r²SCAN+rVV10 predicts that C24H12 (P21/c) (at 4 GPa) has a cell volume per atom of 8.0 Å³/atom. Experiment gives C24H12 (P21/c) at ambient pressure a volume of 9.85 Å³/atom (diffraction).
r²SCAN predicts that In1 Pu2 Rh2 (P4/mbm, tetragonal) has a cell volume per atom of 21.4 Å³/atom.
r²SCAN gives Nb2 Se6 Sr1 (P-31m, trigonal) a cell volume per atom of 28.5 Å³/atom.
r²SCAN predicts that Au1 Cu1 Pd2 Sn4 (P-3m1, trigonal) has a cell volume per atom of 20.3 Å³/atom.